How well do first-principles methods describe YCo3 (R-3m)?

Lattice constant a. Calculations give 4.887 Å with DFT-PBEsol and 5.033 Å with DFT-r2SCAN. Experiment gives 5.02 Å (diffraction), 5.004 Å (PuNi3 type, powder, Debye-Scherrer X-ray diffraction), 5.005 Å (PuNi3 type) and 5.018 Å (diffraction).

Net moment. Calculations give 0.809 μB/atom with vdW-DF-cx, 1.008 μB/atom with DFT-r2SCAN, 0.866 μB/atom with WC, 0.887 μB/atom with DFT-PBE, 0.971 μB/atom with SCAN, 0.82 μB/atom with DFT-PBEsol and 0.501 μB/atom with DFT (LDA). In the lab it is 0.38 μB (saturation moment per atom, crystalline, average Co moment) and 0.3125 μB (saturation moment per atom, polycrystal, 4.2 K, magnetisation isotherms to 10 T).

Lattice constant c. Calculations give 23.99 Å with DFT-PBEsol and 24.04 Å with DFT-r2SCAN. In the lab it is 24.384 Å (diffraction), 24.4 Å (diffraction), 24.36 Å (PuNi3 type, powder, Debye-Scherrer X-ray diffraction) and 24.27 Å (PuNi3 type).

Volume. Calculations give 13.78 Å³/atom with DFT-PBEsol, 14.53 Å³/atom with SevenNet-l3i5 (machine-learned potential), 14.35 Å³/atom with PET-OMat-S (machine-learned potential), 14.55 Å³/atom with DFT-PBE, 14.69 Å³/atom with DFT-r2SCAN, 14.64 Å³/atom with MACE-MPA-0 (machine-learned potential) and 13.99 Å³/atom with revTPSS. Measurements give 14.79 Å³/atom (diffraction) and 14.77 Å³/atom (diffraction).